{"compound": "ilmenite-type AgSbO3", "method": "DFT-HSE06", "calculated band gap [eV]": 1.82, "measured": "band gap = 2.5 eV (ilmenite, ceramic, 300 K, spectroscopic ellipsometry)"}
{"compound": "LiTl2InCl6", "space_group": "I4/m", "system": "(112) surface, against: GaAs", "method": "band alignment (HSE06, as a correction to r2SCAN+rVV10)", "barrier for electrons from GaAs by HSE06 [eV]": 0.00, "barrier for holes from GaAs by HSE06 [eV]": 2.75, "limiting barrier from GaAs by HSE06 [eV]": 0.00}
{"compound": "PtGa", "space_group": "P213", "system": "compare: structure", "method": "LDA against the same structure", "energy in LDA above the lower structure in its try's report [meV per atom]": -14}
{"compound": "TlAsSe2", "space_group": "P1", "method": "DFT-r2SCAN", "density [g/cm³]": 6.07, "cohesive energy [eV/atom]": 2.77}
{"compound": "WSe2, doped with 10^20.6 cm⁻³ Nb, grown at 1100 °C with anion share 0.65", "method": "HSE06 with charged-cell correction", "acceptor level [eV]": 0.139}
{"compound": "Br|Ge1Si1|CN at −1.5% strain with 24×10¹² electrons per cm²", "method": "DFT-r2SCAN", "Stark shift of the gap [meV]": 68, "gate voltage [V]": 1.73, "capacitance-equivalent thickness [nm]": 1.42}
{"compound": "LaPoI", "space_group": "P21/c", "system": "interstitial hydrogen atom", "method": "the study of a defect (r2SCAN, against HSE06's band edges)", "defect's formation energy in mid-gap, under the growth that favours it [eV]": 1.31}
{"compound": "BaAuGa", "space_group": "P213", "system": "(210) face", "method": "DFT-r2SCAN", "surface energy [J/m²]": 0.72}
{"compound": "sinhalite (MgAlBO4)", "method": "DFT-r2SCAN", "density [g/cm³]": 3.60, "cohesive energy [eV/atom]": 6.25, "measured": "density = 3.5 g/cm³ (sinhalite)"}
{"compound": "La2Cu2Ga2Ge4H", "space_group": "P1", "system": "ISPIN = 1", "method": "DFT-r2SCAN", "calculated band gap [eV]": 0.00}
{"compound": "Mg2PoTe", "space_group": "I-42d", "method": "r2SCAN+rVV10", "density [g/cm³]": 4.59, "energy above competing phases [meV/atom]": 2, "cohesive energy [eV/atom]": 3.02}
{"compound": "LaBi2", "space_group": "I4/mmm", "system": "(112) face", "method": "r2SCAN+rVV10", "work function [eV]": 3.57}
{"compound": "BaMgSi", "space_group": "P4/nmm", "method": "DFT-PBE", "density [g/cm³]": 3.70, "energy above competing phases [meV/atom]": -87, "cohesive energy [eV/atom]": 3.05, "states at Fermi level [per eV per atom]": 0.10, "measured": "density = 3.76 g/cm³ (anti-PbFCl type, from cell volume, X-ray)"}
{"compound": "SrYPd6", "space_group": "P4/mmm", "method": "DFT-r2SCAN", "density [g/cm³]": 9.45, "energy above competing phases [meV/atom]": 80, "cohesive energy [eV/atom]": 4.45, "states at Fermi level [per eV per atom]": 0.50}
{"compound": "Ba2RhPt2", "space_group": "Cmce", "system": "(010) face", "method": "DFT-r2SCAN", "surface energy [J/m²]": 0.58}
{"compound": "LaSn2", "space_group": "Imma", "system": "ISPIN = 1", "method": "r2SCAN+rVV10", "volume [Å³ per atom]": 29.2}
{"compound": "Mg2Ir5B2As", "space_group": "P4/mbm", "method": "a learned potential, on slabs that it relaxed and DFT didn't", "mean surface energy of the equilibrium shape, from slabs that a learned potential relaxed and DFT didn't [J/m²]": 2.01, "share of the equilibrium shape on its main form of face, from slabs that a learned potential relaxed and DFT didn't [%]": 36, "flatness of the equilibrium shape, from slabs that a learned potential relaxed and DFT didn't": 1, "elongation of the equilibrium shape, from slabs that a learned potential relaxed and DFT didn't": 1.08, "sphericity of the equilibrium shape, from slabs that a learned potential relaxed and DFT didn't": 0.95}
{"compound": "CaLa3", "space_group": "Pm-3m", "system": "(100) face", "method": "DFT-PBE", "surface energy [J/m²]": 0.68}
{"compound": "La3Sb", "space_group": "Pm-3m", "system": "(110) face", "method": "DFT-PBE", "surface energy [J/m²]": 0.84}
{"compound": "1.5-micrometre layer of AlGa3As4 containing 1 × 10¹⁵ dopant atoms per cubic centimetre", "method": "VASP (PBE)", "breakdown voltage [V]": 40.9, "log10 of the tunnelling current at breakdown [A/cm²]": -3.47, "electrons' drift velocity at breakdown [10⁷ cm/s]": 0.552, "field at which holes ionise 10⁴ times per cm [MV/cm]": 0.281}
{"compound": "HgSeSO7", "space_group": "P21", "method": "HSE06+D3", "calculated least direct gap [eV]": 4.13, "density [g/cm³]": 4.58, "energy above competing phases [meV/atom]": 81}
{"compound": "LaNiGe2", "space_group": "Cmcm", "method": "DFT-r2SCAN", "volume [Å³ per atom]": 19.3}
{"compound": "Tl2Pt2O7 pyrochlore", "method": "DFT-HSE06", "calculated band gap [eV]": 2.00}
{"compound": "In2AsP subjected to a strain of +1.8%", "method": "DFT-PBEsol", "energy above the binaries [meV per atom]": 5.9}
{"compound": "YRhTe", "space_group": "F-43m", "system": "(210) surface", "method": "r2SCAN+rVV10", "surface energy [J/m²]": 1.32}
{"compound": "NbAsS2", "space_group": "R-3m", "method": "DFT-r2SCAN", "net moment [μB per atom]": 0.00}
{"compound": "10^20.1 cm⁻³ Na-doped SnS from growth at 400 °C and anion share 0.9", "method": "Our DFT code (r2SCAN)", "remark": "in holes, at the solubility limit", "log10 of the doping limit per cm³": 20.33}
{"compound": "YPt3", "space_group": "P63/mmc", "system": "ISPIN = 1", "method": "DFT-r2SCAN", "volume [Å³ per atom]": 17.4, "measured": "YPt3 (Pm-3m): volume = 16.93 Å³/atom (diffraction)"}
{"compound": "Th3Si5", "space_group": "P-62m", "method": "r2SCAN+rVV10", "energy of formation [eV per atom]": -0.66, "measured": "Th3Si5 (P6/mmm): formation enthalpy = -0.6187 eV/atom (298 K)"}
{"compound": "Hf4NS", "space_group": "P63/mmc", "system": "(0001) surface, another cut", "method": "DFT-r2SCAN", "surface energy [J/m²]": 2.27}
{"compound": "CuBr doped to 10^19.4 cm⁻³ with lithium, grown at 200 °C in 10^−3 bar of hydrogen with the anion chemical potential a fraction 1 of the way from the anion-poor to the anion-rich limit, and subsequently annealed at 200 °C", "method": "VASP (PBEsol with hybrid band edges)", "remark": "hydrogen from H2 or its compound with the anion, whichever gives it the lower chemical potential", "log10 of the holes per cm³": 15.55, "log10 of the compensating charge per cm³": 19.28, "supersaturation [eV]": -0.241}
{"compound": "Pd3PaSe4", "space_group": "P42/mmc", "method": "r2SCAN+rVV10", "remark": "the magnetic order is undecided", "net moment [μB per atom]": 0.00}